DFT results

With GFN1-xTB (tight binding), we obtain for ordered GaP0.8As0.2 (Imm2) an incompressibility of 67 GPa.
In experiments on ZnTe (F-43m) at ambient pressure, the volume is 28.08 Å³/atom (diffraction). With DFT (r2SCAN), we obtain for ZnTe (P63mc) (at 2 GPa) a volume of 27.5 Å³/atom.
Calculations on WRuCoNi (Pmmm) (+3% biaxial strain in the (001) plane) with PET-OMat-S (machine-learned potential) yield a lowest zone-center optical phonon frequency (negative if imaginary) of 83.20 cm^-1.
Calculations on ordered Mg2.5Cd0.5Pt2Au (I4/mmm) (at 10 GPa) with MACE-MPA-0 (machine-learned potential) (remark: without LO-TO splitting) yield an ω_max(Γ) of 334 cm^-1.
Calculations on WTiSiGe3 (Amm2) with DFT (r2SCAN) yield an E_f of -0.13 eV per atom.
With hybrid DFT (HSE06), we obtain for ScTi5 (P-62m) an electronic density of states near the Fermi level (within about 0.4 eV) of 0.631 states/eV per atom.
Calculations on BaMgCu2 (R3m) with DFT (r2SCAN) yield an e-ph resistivity at 300 K (I ∥ ab) of 22.06 μΩ cm, a phonon-limited resistivity along the c axis at 300 K of 52.31 μΩ cm, an electron-phonon interaction constant lambda of 0.451 and an electron mean free path at 300 K of 6.800 nm.
With hybrid DFT (HSE06), we obtain for TaNbZnNi (P4mm) (remark: doubtful: it includes the strain energy of another functional's geometry) an E_f of -0.10 eV per atom.
With TM, we obtain for ScNiCu (Imma) (remark: doubtful: it includes the strain energy of another functional's geometry) an E_f of -0.33 eV per atom.
With MS0, we obtain for HgMn4S2Te3 (R3m) (on the lattice of HgZn4S2Te3) an electronic density of states near the Fermi level (within about 0.2 eV) of 0.237 states/eV per atom, a spin polarization P close to the Fermi level of -71.87 % and a maximum site-projected spin moment of 4.498 μ_B.
With DFT-PBEsol, we obtain for Sr2CaAu (P4mm) a product of resistivity and electron mean free path in the ab plane of 21.52 10⁻¹⁶ Ω m², a ρλ along the c-axis of 18.43 10⁻¹⁶ Ω m², a Poisson's ratio (Voigt–Reuss–Hill average) of 0.264, a longitudinal wave velocity of the polycrystalline aggregate of 2.946 km/s, a S-wave velocity of the polycrystalline material of 1.670 km/s and an elastic Debye temperature θD of 168.2 K.
Calculations on CaCo2SiPb (I4mm) with DFT (r2SCAN) yield an E_f of -0.20 eV per atom.
Calculations on Al3NPAs (P3m1) (-0.5% biaxial strain in the (11-20) plane) with hybrid DFT (HSE06) yield a volume of 17.4 Å³/atom.
With DFT (LDA), we obtain for PtAl7 (Fm-3m) an E_f of -0.25 eV per atom.
Calculations on Rh4SiP (R-3m) with TM yield a calculated energy gap of 0.00 eV.
Calculations on La2Ti2O7 (C2/m) with DFT (r2SCAN) yield an E_f of -3.56 eV per atom.